When AlInRh2Fe2Ti2 [P-4m2, tetragonal] is calculated with HSE03 (remark: doubtful), the calculated Eg is 0.8 eV.
We ran PBEsol+DMFT on NiZr3O [Cmcm, orthorhombic] (-1% uniaxial deformation along [100]) and found that its max. long-lived d moment (PM state) is 0.055 μ_B, its largest unscreened (instantaneous) d-shell local moment is 1.060 μ_B and its quasiparticle mass enhancement is 1.058.
We ran r2SCAN+D3(BJ) on SnZrTe4 [Cmc2_1, orthorhombic] (+1.5% uniaxial deformation along [010]) and found that its atomic volume is 32 Å3/atom.
We ran DFT-PBEsol on ScSmP2 [R-3m, rhombohedral] and found that its crystal density is 5.154 g cm⁻³, its mean distance to the closest neighbouring atom is 2.711 Å, its unit cell dimension a is 3.890 Å, its c is 18.98 Å and its average Sm-site bond length (6 nearest neighbors) is 2.824 Å.
When SnZn3 [Pm-3m] (on the lattice of SnNi3) is calculated with DFT-PBEsol, the N(E) within ~0.2 eV of EF is 0.227 states/eV per atom, the Fermi-surface average of vF is 17.21 10⁵ m/s, the polycrystalline shear modulus in the Voigt-Reuss-Hill approximation is 72.37 GPa, the Young's modulus (Voigt–Reuss–Hill average) is 201.3 GPa, the elastic stiffness constant C11 is 461.2 GPa and the elastic stiffness constant C12 is 229.5 GPa.
When PtRu3 [Imm2, orthorhombic] (at the lattice parameters of Ru3Ni) is calculated with DFT (r2SCAN), the mean distance to the closest neighbouring atom is 2.579 Å and the average Pt-site bond length (12 nearest neighbors) is 2.633 Å.
When ordered SnS0.25Se0.75 [C2/m, monoclinic] (-2.4% uniaxial deformation along [001]) is calculated with DFT (LDA), the calculated Eg is 0.0 eV. Experiment gives unstrained SnS0.25Se0.75 (alloy, Pnma) a band gap of 0.94 eV (300 K).
When Si3CSe8 [C2, monoclinic] is calculated with DFT (r2SCAN), the atomic volume is 29 Å3/atom.
When Ni4PtCo [Pm, monoclinic] is calculated with EAM (force field), the polycrystalline shear modulus in the Voigt-Reuss-Hill approximation is 71.10 GPa, the Young's modulus (Voigt–Reuss–Hill average) is 189.9 GPa, the isotropic Poisson ratio (VRH) is 0.335, the vL (polycrystal) is 4.904 km/s, the S-wave velocity of the polycrystalline material is 2.441 km/s and the θD from the mean sound velocity is 363.0 K.
We ran DFT-PBEsol on Ni4Ru3Al [Pmmm] (+1.5% biaxial strain in the (001) plane) and found that its atomic volume is 12 Å3/atom.
When BeCd6Te7 [R3] is calculated with PBEsol+D3, the calculated Eg is 1.0 eV.
We ran DFT-PBEsol on NiCo [Pmma, orthorhombic] and found that its unit cell dimension a is 3.975 Å, its b-axis length is 2.435 Å, its c is 4.289 Å, its crystal density is 9.409 g cm⁻³, its mean distance to the closest neighbouring atom is 2.422 Å and its shortest Co–neighbor distance in the first coordination shell is 2.419 Å.